DFT results

Crystal	Symmetry	System	Method	Remark	Phonon-limited basal-plane resistivity at room temperature [μΩ·cm]	ρ$_{ph}$(300 K) along c [μΩ·cm]	e-ph coupling constant	Electron mean free path at room temperature [nm]	measured
Ti$_{3}$C$_{2}$Al MAX phase	-	-	r2SCAN meta-GGA	-	12.34	64.53	0.198	12.25	resistivity 39 μΩ cm (polycrystal, 95.3% dense, pressureless sintered), resistivity 99 μΩ cm (ceramic, along c)
CuAuAgIn	P4$_{2}$/mmc, no. 131	on the lattice of PdAuAgIn	DFT (PBEsol)	-	7.239	9.670	0.449	11.65	-
Lu$_{3}$Zr$_{2}$N$_{4}$	P-3m1, no. 164	on the lattice of Y3Zr2N4	r2SCAN meta-GGA	-	56.75	123.8	0.591	3.050	-
Nb$_{4}$GaGeC$_{2}$	P-6m2, no. 187	-	r2SCAN meta-GGA	-	20.14	57.91	0.407	6.719	-
CaGa$_{2}$Si$_{2}$	P6$_{3}$/mmc, no. 194	-	DFT (PBEsol)	-	36.61	44.12	0.860	4.742	-
TaHfW$_{4}$Mo$_{2}$	P-4m2, no. 115	-	r2SCAN meta-GGA	-	5.585	5.465	0.242	16.14	-
niobium gallium carbide (Nb$_{2}$GaC)	R-3m, no. 166	-	DFT (PBEsol)	-	24.02	25.71	0.586	5.479	-
La$_{3}$Sb$_{2}$Te	P-3m1, no. 164	on the lattice of Y3Sb2Te	DFT (PBEsol)	-	19.34	18.89	0.209	12.52	-
Ti2AlN	P63/mmc	-	DFT (PBEsol)	-	16.36	22.25	0.264	8.591	resistivity 39 μΩ cm (295 K), resistivity 34.3 μΩ cm (211 MAX phase, 300 K, sample b, residual resistivity ratio 2.8)
MoNi$_{2}$Ga	P4/mmm, no. 123	on the lattice of MoNi2Al	DFT (PBEsol)	-	16.61	20.76	0.511	5.054	-
Ag$_{2}$Cu	P6$_{3}$/mmc, no. 194	on the lattice of Pt2Cu	r2SCAN meta-GGA	-	2.058	2.135	0.153	39.48	-
RhIr$_{4}$Al$_{5}$	P4/mmm, no. 123	-	r2SCAN meta-GGA	-	4.174	4.313	0.106	96.21	-
PdNiSn$_{4}$	P4/mmm, no. 123	on the lattice of PdAuSn4	DFT (PBEsol)	-	17.09	22.12	0.529	6.899	-
PdCu$_{5}$	P-62m, no. 189	-	DFT (PBEsol)	-	2.673	3.382	0.144	29.02	-
Ti$_{3}$TaGa$_{2}$C$_{2}$	P3m1, no. 156	-	r2SCAN meta-GGA	-	26.25	48.48	0.389	8.073	-
CaLu$_{2}$Au$_{3}$	P4/mmm, no. 123	-	r2SCAN meta-GGA	-	14.10	26.03	0.374	7.917	-
PtZn$_{2}$Si	P6$_{3}$/mmc, no. 194	on the lattice of PtZn2Al	DFT (PBEsol)	-	17.50	54.98	0.451	9.234	-
HfTaNbC$_{3}$	P3m1, no. 156	-	r2SCAN meta-GGA	-	23.96	26.25	0.659	5.026	-
ScCuSn	P63mc	on the lattice of ScPtSn	r2SCAN meta-GGA	doubtful	18.71	52.92	0.070	27.94	-
RuPt	I41/amd	-	DFT (PBEsol)	-	8.275	16.35	0.390	6.227	-
copper germanide (Cu$_{3}$Ge)	I4/mmm, no. 139	-	DFT (PBEsol)	-	6.456	9.697	0.283	13.59	-
LuCuSn	P6$_{3}$mc, no. 186	-	DFT (PBEsol)	-	12.88	38.95	0.084	29.77	-
MgSc$_{2}$Zr	P4mm, no. 99	-	r2SCAN meta-GGA	-	41.62	118.1	0.298	4.101	-
TiZn$_{3}$	P6$_{3}$/mmc, no. 194	on the lattice of ZrZn3	DFT (PBEsol)	-	50.24	56.30	0.585	3.432	-
CaScPt$_{2}$Ga$_{2}$	P-3m1, no. 164	on the lattice of SrScPt2Ga2	DFT (PBEsol)	-	21.03	53.41	0.557	4.809	-
Ti4CN	I-4m2	-	DFT (PBEsol)	-	25.92	27.12	0.301	5.559	-
zirconium monoarsenide (ZrAs)	R3m, no. 160	-	DFT (PBEsol)	doubtful	35.69	70.80	0.126	11.81	ZrAs (P63/mmc): resistivity 393 μΩ cm (powder, 300 K, four-lead)
Ni$_{2}$Al	P-62m, no. 189	-	DFT (PBEsol)	-	9.299	6.910	0.181	11.98	-
TiPtRhZn	I-4m2, no. 119	on the lattice of TiPtNiZn	r2SCAN meta-GGA	-	16.79	4.632	0.225	13.01	-
ordered W$_{0.5}$Mo$_{0.5}$Pt	I4/mmm, no. 139	on the lattice of WMoRh2	r2SCAN meta-GGA	-	28.73	21.89	0.597	4.483	-
Ni2CuIn	I-4m2	-	r2SCAN meta-GGA	-	7.975	5.978	0.179	12.53	-
rock-salt ZrN	Fm-3m	+3% uniaxial strain along [111]	r2SCAN meta-GGA	-	15.93	16.39	0.868	4.548	unstrained ZrN (Fm-3m): electron–phonon coupling constant 0.6266 (by McMillan's formula); unstrained ZrN (NaCl type, Fm-3m): resistivity 13.6 μΩ cm (298 K); unstrained ZrN (rock-salt, Fm-3m): resistivity 13.6 μΩ cm (bulk, approximate)